| Formula | Space group | Functional | Bulk modulus B0 [GPa] | experimental value |
|---|---|---|---|---|
| TaAlN2 | P3m1 | MACE-MPA-0 (machine-learned potential) | 225 | - |
| MoSi2C3 | #156 | PET-OMat-S (machine-learned potential) | 205 | - |
| monoclinic gallium(III) sulfide | - | PET-OMAD-S (machine-learned potential) | 33 | bulk modulus 49 GPa (powder, high-pressure X-ray diffraction data of Lai et al.) |
| Mo2AsP | #187 | GGA-PBEsol | 219 | - |